ordered Cd0.75Hg0.25Se0.125S0.125Te0.75 (R3m, No. 160) was studied in PET-MAD-S 1.6 (machine-learned potential), where its stiffness matrix element C44 equals 10.95 GPa, its highest Γ-point phonon frequency of the simulation cell equals 231.9 cm-1, its ΔH$_{mix}$ relative to Cd$_3$HgSeTe$_3$ (R3m) and Cd$_3$HgSTe$_3$ (R3m) equals 0.834 meV atom⁻¹, its Poisson's ratio (Voigt–Reuss–Hill average) equals 0.353, its aggregate compressional wave velocity V$_P$ equals 3.082 km/s and its transverse sound velocity v$_t$ of the polycrystalline aggregate equals 1.470 km/s. The point defect N$_{\mathrm{C}}$ (site 2 of 3) in Hf$_2$Ta$_3$C$_5$ (R$\bar{3}$m) (doped with 20% nitrogen) was studied in r²SCAN+SOC, where its DOS within ~0.4 eV of E$_F$ equals 0.258 states/eV per atom. Within DFT-PBEsol, WMoO$_6$ (P4cc) (remark: doubtful) is found to have an electron band mass of 0.24 m₀. Within PET-OMAD-S (machine-learned potential), In$_2$NSb (R3m) is found to have a volume per atom of 23.6 A^3/atom. Within DFT-r2SCAN, Cs$_4$SnTe$_3$S (R3m) (remark: doubtful: it includes the strain energy of another functional's geometry) is found to have a ΔH$_{mix}$ relative to Cs$_4$SnS$_4$ (P$\bar{4}$3m) and Cs$_4$SnTe$_4$ (P$\bar{4}$3m) of 15.01 meV atom⁻¹. LaN (Fm$\bar{3}$m) was studied in PET-OMat-S+D3(BJ) (machine-learned potential), where its volume per atom equals 18.2 A^3/atom. In experiments on it, the volume is 18.62 Å³/atom (diffraction). Within rigid-ion Morse (force field), Mg3Zn2O5 (C2/m) is found to have a G$_{VRH}$ of 105.3 GPa and an E$_{Hill}$ of 263.5 GPa. YScGa$_2$O$_6$ (R3) was studied in DFT-r2SCAN, where its volume per atom equals 11.2 A^3/atom. Within DFT-PBE, Mg$_2$SiGeO$_6$ (Cm) is found to have an enthalpy of formation of -2.50 eV atom⁻¹. Ti2NbCN2 (Immm) was studied in TPSS, where its DOS within ~0.4 eV of E$_F$ equals 0.358 states/eV per atom. Within DFT-r2SCAN, GeCSi$_{10}$ (Cm) (remark: doubtful: it includes the strain energy of another functional's geometry) is found to have an enthalpy of formation of 0.10 eV atom⁻¹. Within DFT-PBEsol, a (010) slab of Nb$_2$AsP (Imm2) (5.1 Å slab) is found to have a γ$_{surf}$ of 2.79 J m-2. Zr$_2$GeSiO$_8$ (I$\bar{4}$) was studied in DFT-HSE06, where its theoretical max. energy gap near E$_F$ equals 5.769 eV and its theoretical electronic gap between occupied and empty levels equals 5.769 eV. A (10$\bar{1}$0) slab of 4H-SiC (hydrogen-terminated film, 5.4 Å thick) was studied in HSEsol, where its theoretical E$_g$ equals 4.11 eV. As measured, bulk SiC (4H, P63mc) has a band gap of 3.26 eV (300 K). Within DFT-PBEsol, GaAlO3 (Cm) is found to have a volume per atom of 10.0 A^3/atom. Within DFT-PBE, HfNiGe2 (Pmn21) is found to have a DOS within ~0.2 eV of E$_F$ of 0.382 states/eV per atom. The point defect Ga$_{\mathrm{Si}}$ in Cd$_2$GeSiO$_6$ (R3) (substitution level 1/4) was studied in DFT-PBEsol, where its substitutional energy equals 4.48 eV. Within DFT-PBEsol, the point defect V$_{\mathrm{Y}}^{×}$ in hcp Y (P6$_3$/mmc) (36-atom simulation cell) is found to have a DOS within ~0.4 eV of E$_F$ of 1.669 states/eV per atom. A (001) slab of CaWO$_4$ (I4$_1$/a) (11.5 Å slab) was studied in DFT-PBE, where its E$_{vac}$ − E$_{VBM}$ equals 7.61 eV. The point defect V$_{\mathrm{Se}}^{×}$ (next to 3 Hf) in HfWS$_2$Se$_2$ (P3m1) (24-atom simulation cell) was studied in rVV10, where its mean outward relaxation of the nearest neighbours around the defect equals 0.231 angstrom and its maximum host-atom displacement equals 0.611 angstrom. Hf2CoNi2PtSi4 (Cm) was studied in DFT-PBE, where its DOS within ~0.4 eV of E$_F$ equals 0.567 states/eV per atom, its spin polarisation of the electronic states near the Fermi level equals -3.78 % and its maximum site-projected spin moment equals 0.373 Bohr magnetons. A (100) slab of ZrCuSi$_2$ (P4/nmm) (7.4 Å slab) was studied in DFT-PBEsol, where its average distance from each atom to its closest neighbor equals 2.445 angstrom, its film thickness measured between the outermost atomic centers equals 5.689 angstrom and its min. internuclear distance equals 2.254 angstrom. Hf$_4$C$_3$N (R$\bar{3}$m) was studied in DFT-PBEsol, where its cell length a equals 3.246 angstrom, its lattice parameter c equals 31.72 angstrom, its density equals 13.15 g/cm³, its average distance from each atom to its closest neighbor equals 2.270 angstrom and its min. internuclear distance equals 2.247 angstrom. A (10$\bar{1}$0) thin film of CdSe (around 15 angstroms thick, outermost selenium swapped out for tellurium) was studied in DFT-HSE06, where its theoretical smallest direct gap equals 1.449 eV. Within DFT-PBEsol, the (11-20) surface of NbZrN2 (P-6m2) (4.6 Å film) is found to have a theoretical E$_g$ of 0.00 eV. A (11$\bar{2}$0) slab of Pb$_2$SSe (R$\bar{3}$m) (4.3 Å slab) was studied in PET-OMAD-S (machine-learned potential), where its γ$_{surf}$ equals 0.26 J m-2. A 2D sheet of NbMoS$_3$Se (Cm) (1 layer thick) was studied in DFT (LDA) (remark: doubtful: it includes the strain energy of another functional's geometry), where its enthalpy of formation equals -1.02 eV atom⁻¹. Within HSE06@PBE, a (110) slab of antifluorite Na$_2$Se (9.7 Å slab) is found to have an E$_{vac}$ − E$_{VBM}$ of 5.26 eV. Within bond-order (force field), Cd$_4$Te$_3$Se (P$\bar{4}$3m) is found to have a volume per atom of 32.3 A^3/atom. Within DFT-r2SCAN, a (111) slab of vacancy-ordered double perovskite Rb$_2$TeCl$_6$ (12.2 Å slab) is found to have a theoretical smallest direct gap of 2.996 eV. The point defect V$_{\mathrm{Al}}^{×}$ (5-fold site) in BaAl$_4$ (I4/mmm) (45-site supercell, μ_Al at the Al-rich limit) was studied in DFT-PBEsol (remark: doubtful), where its defect formation enthalpy ΔH$_f$ equals 1.31 eV. Within DFT-PBE, Ni$_3$Sn$_2$Sb$_2$ (C2/m) is found to have a DOS within ~0.2 eV of E$_F$ of 0.463 states/eV per atom.